{"compound": "Ge₂HfO₈Zr", "space_group": "I4̄, #82", "method": "SevenNet-l3i5 (machine-learned potential)", "heat of formation [eV/atom]": -2.55}
{"compound": "B1 AgCl", "system": "+3% shear strain between [001] and [110]", "method": "DFT (PBE)", "mean nearest-neighbor separation [Å]": 2.809, "min. Cl–1NN distance [Å]": 2.809, "distance from chlorine to the furthest atom in its first coordination sphere [Å]": 2.809}
{"compound": "EuCdSTe", "space_group": "R3m", "method": "PET-OMat-S (machine-learned potential)", "atomic volume [Å3/atom]": 27.9}
{"compound": "MgO₆Sn₃Zn₂", "space_group": "P3m1, #156", "method": "DFT (PBEsol)", "conduction-band effective mass [mₑ]": 0.64}
{"compound": "Fe3Ni2", "space_group": "P4/mmm", "method": "DFT (PBE)", "atomic volume [Å3/atom]": 11.4}
{"compound": "AgBr₄Sb", "system": "sheet", "method": "PW91", "conduction-band effective mass [mₑ]": 0.42}
{"compound": "ε-AuSn₂", "system": "+1.5% biaxial strain in the (001) plane", "method": "DFT (PBE)", "atomic volume [Å3/atom]": 25.9, "experiment": "unstrained AuSn2 (Pbca): volume 23.72 Å³/atom (diffraction)"}
{"compound": "Si₅Sn", "space_group": "P3m1, #156", "method": "DFT-LDA", "remark": "doubtful: the gap is so narrow that the bands may be crossed or inverted", "calculated lowest direct band-gap energy E_dir [eV]": 0.560}